DFT results

Pd19Ge12 (C2, no. 5) by DFT-r2SCAN -> electrons per atom (filled shells, Pd 4d) 9.3, band centre from the Fermi level (filled shells, Pd 4d) -3.54 eV, electrons per atom (filled shells, Ge 4s) 1.5, band centre from the Fermi level (filled shells, Ge 4s) -9.21 eV, electrons per atom (filled shells, Ge 4p) 2.7, band centre from the Fermi level (filled shells, Ge 4p) -3.99 eV
NpTi2O6 (C2/m, no. 12) by DFT-HSE06 -> calculated least direct gap 3.45 eV
Rb2SiS4 (C2/m, no. 12) by r2SCAN+rVV10 -> energy above hull 0.0 meV/atom, cohesive energy 3.83 eV/atom, density 2.77 g/cm³
La2GaAlO6 (C2/m, no. 12) by DFT-r2SCAN -> quadrupole coupling size (Ga) 1.30 MHz, highest NQR line (Ga) 0.719 MHz, field gradient Vzz (Al) -0.104 ×10²¹ V/m², field gradient's asymmetry (Al) 0.49, quadrupole coupling size (Al) 0.370 MHz, highest NQR line (Al) 0.106 MHz
Sc6CrSb2 (P-62m, no. 189) by DFT-r2SCAN -> unscreened plasma energy of free electrons 1.54 eV, least unscreened plasma energy over polarisations 1.17 eV, lowest plasmon 14.62 eV, sunlight absorbed by an opaque piece 53 %, daylight through a 10 nm film 34 %, width of hyperbolic range 0.00 eV
BaCuSb3 (Cmcm, no. 63) by r2SCAN+rVV10 -> mean Bader basin volume (Ba) 27.4 Å³, mean Bader basin volume (Cu) 16.9 Å³, mean Bader basin volume (Sb) 31.4 Å³
Rb3Ce(AsO4)2 (P-3m1) by r2SCAN+U -> field gradient Vzz (As) -8.11 ×10²¹ V/m², field gradient's asymmetry (As) 0.00, quadrupole coupling size (As) 61.0 MHz, highest NQR line (As) 30.5 MHz
EuVO4 (I41/a, no. 88) by DFT-r2SCAN -> gap slope with pressure 28.7 meV/GPa, calculated gap slope with log volume -3.96 eV, calculated least direct gap slope with log volume -3.60 eV, log moment slope with log volume 0.19, hydrostatic bulk modulus 138 GPa; vs experiment: bulk modulus = 135 GPa (powder, high-pressure XRD in methanol-ethanol-water)